Computed values

Crystal	Space group	Functional	Remark	Result	experimental value
beta-silicon nitride	-	PET-OMat-S (machine-learned potential)	-	isotropic shear modulus μ (Hill approximation) 117.8 GPa; E_VRH 302.1 GPa; second-order elastic constant C11 399.9 GPa; second-order elastic constant C12 174.9 GPa; second-order elastic constant C13 106.3 GPa; second-order elastic constant C33 507.1 GPa	shear modulus = 123 GPa (β), Young's modulus = 315 GPa (ceramic, 298 K, hot-pressed, MgO additive), C11 = 438 GPa (β, ceramic, single-crystal constants from X-ray elastic constants via Kröner model, gas-pressure sintered, X-ray diffraction sin²ψ), C12 = 195 GPa (single crystal, Brillouin scattering), C13 = 120 GPa (β, single crystal, single-crystal grains in sintered ceramic), C33 = 574 GPa (β, single crystal)
ruthenium cobalt nickel silicide RuCo2NiSi8	R3m	MACE-MPA-0 (machine-learned potential)	-	isotropic shear modulus μ (Hill approximation) 40.70 GPa; E_VRH 113.2 GPa; second-order elastic constant C11 230.4 GPa; second-order elastic constant C12 138.2 GPa; second-order elastic constant C13 138.5 GPa; second-order elastic constant C33 261.0 GPa	-
Mg2Zn2S3Se	P3m1	PET-OMat-S (machine-learned potential)	-	isotropic shear modulus μ (Hill approximation) 22.42 GPa; E_VRH 59.55 GPa; second-order elastic constant C11 91.29 GPa; second-order elastic constant C12 45.40 GPa; second-order elastic constant C13 35.86 GPa; second-order elastic constant C33 102.5 GPa	-
LaGaO3	Pm-3m	DFT (PBEsol)	-	isotropic shear modulus μ (Hill approximation) 109.2 GPa; E_VRH 275.9 GPa; total-energy difference E − E_R-3c 50.73 meV atom⁻¹; Poisson's ratio (Hill) 0.263; polycrystalline longitudinal sound velocity 6.790 km/s	-
tantalum niobium carbide TaNb3C3	R3m	MACE-MPA-0 (machine-learned potential)	-	isotropic shear modulus μ (Hill approximation) 73.88 GPa; E_VRH 203.8 GPa; second-order elastic constant C11 483.9 GPa; second-order elastic constant C12 195.5 GPa; second-order elastic constant C13 189.9 GPa; second-order elastic constant C33 417.7 GPa	-
HfMoCSi	R3m	SevenNet-l3i5 (machine-learned potential)	-	isotropic shear modulus μ (Hill approximation) 69.63 GPa; E_VRH 185.6 GPa; second-order elastic constant C11 266.6 GPa; second-order elastic constant C12 115.3 GPa; second-order elastic constant C13 154.1 GPa; second-order elastic constant C33 298.9 GPa	-
tin lead silicide SnPbSi6	R3m	r2SCAN meta-GGA	-	isotropic shear modulus μ (Hill approximation) 47.15 GPa; E_VRH 116.5 GPa; second-order elastic constant C11 144.4 GPa; second-order elastic constant C12 44.99 GPa; second-order elastic constant C13 35.02 GPa; second-order elastic constant C33 143.6 GPa	-
LaRu3GeSi	P63/mmc	SevenNet-l3i5 (machine-learned potential)	-	isotropic shear modulus μ (Hill approximation) 53.26 GPa; E_VRH 145.7 GPa; Poisson's ratio (Hill) 0.367; polycrystalline longitudinal sound velocity 5.436 km/s; transverse wave speed c_T in a polycrystalline solid 2.488 km/s; θ_D from elastic constants 321.8 K	-
Mg4TeSe3	P-43m	PET-OMat-S (machine-learned potential)	-	isotropic shear modulus μ (Hill approximation) 14.26 GPa; E_VRH 38.40 GPa; second-order elastic constant C11 53.21 GPa; second-order elastic constant C12 35.75 GPa; second-order elastic constant C44 19.82 GPa	-
IrCoNiSi6	Imm2	PET-OMat-S (machine-learned potential)	-	isotropic shear modulus μ (Hill approximation) 44.45 GPa; E_VRH 122.6 GPa	-
GaAlP2	Pmn21	MACE-MPA-0+D3(BJ) (machine-learned potential)	-	isotropic shear modulus μ (Hill approximation) 41.76 GPa; E_VRH 108.9 GPa; Poisson's ratio (Hill) 0.304; hardness (Vickers, empirical estimate) 6.306 GPa; polycrystalline longitudinal sound velocity 6.744 km/s; transverse wave speed c_T in a polycrystalline solid 3.581 km/s	-
tin silicide SnSi11	P3m1	SevenNet-l3i5 (machine-learned potential)	-	isotropic shear modulus μ (Hill approximation) 38.45 GPa; E_VRH 99.07 GPa; second-order elastic constant C11 135.2 GPa; second-order elastic constant C12 53.58 GPa; second-order elastic constant C13 44.31 GPa; second-order elastic constant C33 147.9 GPa	-
tin silicide SnSi3	R-3m	DFT (PBEsol)	-	isotropic shear modulus μ (Hill approximation) 44.12 GPa; E_VRH 110.7 GPa; second-order elastic constant C11 142.0 GPa; second-order elastic constant C12 48.78 GPa; second-order elastic constant C13 37.88 GPa; second-order elastic constant C33 142.7 GPa	-
cesium hydride (CsH)	Pm-3m	SevenNet-0 (machine-learned potential)	-	isotropic shear modulus μ (Hill approximation) 6.25 GPa; E_VRH 17.03 GPa; second-order elastic constant C11 47.38 GPa; second-order elastic constant C12 7.35 GPa; second-order elastic constant C44 2.08 GPa; Poisson's ratio (Hill) 0.363	-
CuAu-type InGaAs2	-	MACE-MPA-0 (machine-learned potential)	-	isotropic shear modulus μ (Hill approximation) 24.59 GPa; E_VRH 64.30 GPa; second-order elastic constant C11 93.85 GPa; second-order elastic constant C12 23.25 GPa; second-order elastic constant C13 47.08 GPa; second-order elastic constant C33 79.32 GPa	-
Na2SbNbO6	R-3	DFT (PBEsol)	-	isotropic shear modulus μ (Hill approximation) 69.38 GPa; E_VRH 179.8 GPa; Poisson's ratio (Hill) 0.296; polycrystalline longitudinal sound velocity 6.885 km/s; transverse wave speed c_T in a polycrystalline solid 3.706 km/s; θ_D from elastic constants 542.2 K	-
2H-tungsten telluride	-	rev-vdW-DF2	-	isotropic shear modulus μ (Hill approximation) 33.25 GPa; E_VRH 78.32 GPa; second-order elastic constant C11 133.9 GPa; second-order elastic constant C12 25.86 GPa; second-order elastic constant C13 11.73 GPa	WTe2 (Pmn21): Young's modulus = 149.1 GPa (monolayer)
NaCl-type cadmium selenide	-	PET-OMat-S (machine-learned potential)	-	isotropic shear modulus μ (Hill approximation) 30.07 GPa; E_VRH 77.62 GPa; E − E_ZB 142.6 meV atom⁻¹	CdSe (P63mc): shear modulus = 15.3 GPa, Young's modulus = 50 GPa
chalcopyrite magnesium germanium arsenide	-	DFT (PBEsol)	-	isotropic shear modulus μ (Hill approximation) 24.79 GPa; E_VRH 65.02 GPa; second-order elastic constant C11 85.94 GPa; second-order elastic constant C12 44.11 GPa; second-order elastic constant C13 48.00 GPa	-
yttrium scandium indium nitride YSc2InN4	P2/m	r2SCAN meta-GGA	-	isotropic shear modulus μ (Hill approximation) 127.8 GPa; E_VRH 313.4 GPa; Poisson's ratio (Hill) 0.226; polycrystalline longitudinal sound velocity 7.910 km/s; transverse wave speed c_T in a polycrystalline solid 4.708 km/s	-
indium aluminum oxide InAlO3	Cm	MACE-MPA-0+D3(BJ) (machine-learned potential)	-	isotropic shear modulus μ (Hill approximation) 46.37 GPa; E_VRH 127.2 GPa; Poisson's ratio (Hill) 0.372; polycrystalline longitudinal sound velocity 6.444 km/s; transverse wave speed c_T in a polycrystalline solid 2.909 km/s; θ_D from elastic constants 432.6 K	-
rock-salt GaN	Fm-3m	DFT-LDA	-	isotropic shear modulus μ (Hill approximation) 163.4 GPa; E_VRH 400.8 GPa; energy relative to wurtzite 452.9 meV atom⁻¹; Poisson's ratio (Hill) 0.226; polycrystalline longitudinal sound velocity 7.854 km/s	GaN (P63mc): shear modulus = 123 GPa (isotropic average of measured elastic constants), Young's modulus = 295 GPa (nanoindentation), Poisson's ratio = 0.18 (single crystal, 298 K), longitudinal speed of sound = 7.8 km/s (from the single-crystal elastic constants)
Zr3CN	R3m	PET-OMAD-S (machine-learned potential)	-	isotropic shear modulus μ (Hill approximation) 84.36 GPa; E_VRH 214.0 GPa; second-order elastic constant C11 298.9 GPa; second-order elastic constant C12 75.69 GPa; second-order elastic constant C13 86.16 GPa; second-order elastic constant C33 292.9 GPa	-
wurtzite MgTe	P63mc	r2SCAN meta-GGA	-	isotropic shear modulus μ (Hill approximation) 13.38 GPa; E_VRH 35.90 GPa; second-order elastic constant C11 56.79 GPa; second-order elastic constant C12 30.82 GPa; second-order elastic constant C13 25.40 GPa	-
intermetallic Fe2Co5Cu3	P3m1	EAM (force field)	-	isotropic shear modulus μ (Hill approximation) 52.53 GPa; E_VRH 141.4 GPa; second-order elastic constant C11 227.0 GPa; second-order elastic constant C12 143.3 GPa; second-order elastic constant C13 86.85 GPa; second-order elastic constant C33 293.4 GPa	-
tungsten technetium oxide WTcO6	P4/mmm	PET-OMat-S (machine-learned potential)	-	isotropic shear modulus μ (Hill approximation) 121.0 GPa; E_VRH 304.7 GPa; second-order elastic constant C11 362.0 GPa; second-order elastic constant C12 229.1 GPa; second-order elastic constant C13 38.43 GPa; second-order elastic constant C33 561.0 GPa	-
Cd3Hg3S5Se	P3m1	MACE-MPA-0 (machine-learned potential)	-	isotropic shear modulus μ (Hill approximation) 14.03 GPa; E_VRH 38.34 GPa; second-order elastic constant C11 71.88 GPa; second-order elastic constant C12 37.61 GPa; second-order elastic constant C13 32.84 GPa; second-order elastic constant C33 80.12 GPa	-
fcc copper	-	GFN1-xTB (tight binding)	-	isotropic shear modulus μ (Hill approximation) 17.89 GPa; E_VRH 49.58 GPa; second-order elastic constant C11 86.84 GPa; second-order elastic constant C12 64.76 GPa; second-order elastic constant C44 24.73 GPa; Poisson's ratio (Hill) 0.385	shear modulus = 44 GPa (approximate value), Young's modulus = 130 GPa (soft), C11 = 170 GPa (fcc), C12 = 121.4 GPa (single crystal, 300 K), C44 = 75.4 GPa (single crystal, 298 K, adiabatic), Poisson's ratio = 0.34 (polycrystal, 295 K)
indium gallium aluminum arsenide InGa4AlAs6	P3m1	SevenNet-l3i5 (machine-learned potential)	-	isotropic shear modulus μ (Hill approximation) 27.51 GPa; E_VRH 70.78 GPa; second-order elastic constant C11 93.21 GPa; second-order elastic constant C12 37.34 GPa; second-order elastic constant C13 32.55 GPa; second-order elastic constant C33 105.8 GPa	-
intermetallic MgGdCo4	F-43m	PET-OMat-S (machine-learned potential)	not the ground state	isotropic shear modulus μ (Hill approximation) 33.02 GPa; E_VRH 89.65 GPa; second-order elastic constant C11 140.2 GPa; second-order elastic constant C12 87.08 GPa; second-order elastic constant C44 38.22 GPa; Poisson's ratio (Hill) 0.357	-
BAl2N3	P3m1	DFT (PBEsol)	-	isotropic shear modulus μ (Hill approximation) 111.7 GPa; E_VRH 288.7 GPa; second-order elastic constant C11 368.9 GPa; second-order elastic constant C12 193.2 GPa; second-order elastic constant C13 95.71 GPa	-
cubic PTO	Pm-3m	SevenNet-0 (machine-learned potential)	-	isotropic shear modulus μ (Hill approximation) 83.92 GPa; E_VRH 216.2 GPa; second-order elastic constant C11 279.8 GPa; second-order elastic constant C12 115.1 GPa; second-order elastic constant C44 85.00 GPa	C11 = 234 GPa (cubic paraelectric, 783 K), C44 = 62 GPa (cubic paraelectric, 783 K); PbTiO3 (P4mm): Young's modulus = 81 GPa (298 K)